DFT results

Compound	Space group	Case	experimental value	Functional	Atomic volume [Å3/atom]
Zr2AlC	R-3m	-	-	PET-OMat-S (machine-learned potential)	17.4
RbLi2Bi	Fm-3m	-	-	PET-OMAD-S (machine-learned potential)	26.0
BaSr2Pb3Se5S	P1	-	-	HSE06 hybrid DFT	30.7
Si4C3Ge	P-43m	-1.5% biaxial strain in the (001) plane	-	r2SCAN meta-GGA	12.4
BaSrTa2N2Se4	I4mm	-	-	SevenNet-0 (machine-learned potential)	23.5
Pd3FeZn2	P4/mmm	-	-	DFT-LDA	13.2
Ca5Sb2OTe	P4/mmm	-	-	DFT-LDA	25.5
NiAs-type RhBi	P6_3/mmc	-	volume = 20.55 Å³/atom (diffraction)	vdW-DF	23.1
Al7P4Sb3	R3	-	-	r2SCAN meta-GGA	23.9
TiNbC2	R3m	-	-	vdW-DF3-opt2	10.9
ZnSe	R3m	-	ZnSe (F-43m): volume = 22.55 Å³/atom (diffraction)	DFT (PBEsol)	22.4
InBSb2	R3m	-	-	HSE06 hybrid DFT	24.5
YScC	P2/m	+2.4% [010] uniaxial strain	-	PET-OMat-S (machine-learned potential)	20.7
1T-MnSe2	-	-	MnSe2 (Pa-3): volume = 22.02 Å³/atom (diffraction)	rVV10	21.1
B19 MoRh	Pmma	-	-	BEEF-vdW	14.9
ScInAlN3	P3m1	-	-	DFT (PBEsol)	10.7